How well do first-principles methods describe CsDy2Cu3S5 (Cmcm)?

### Volume
| source | value | notes |
|---|---|---|
| measured | 21.55 Å³/atom | diffraction |
| r2SCAN meta-GGA | 21.14 Å³/atom | calculated |
| r2SCAN+rVV10 | 20.73 Å³/atom | calculated |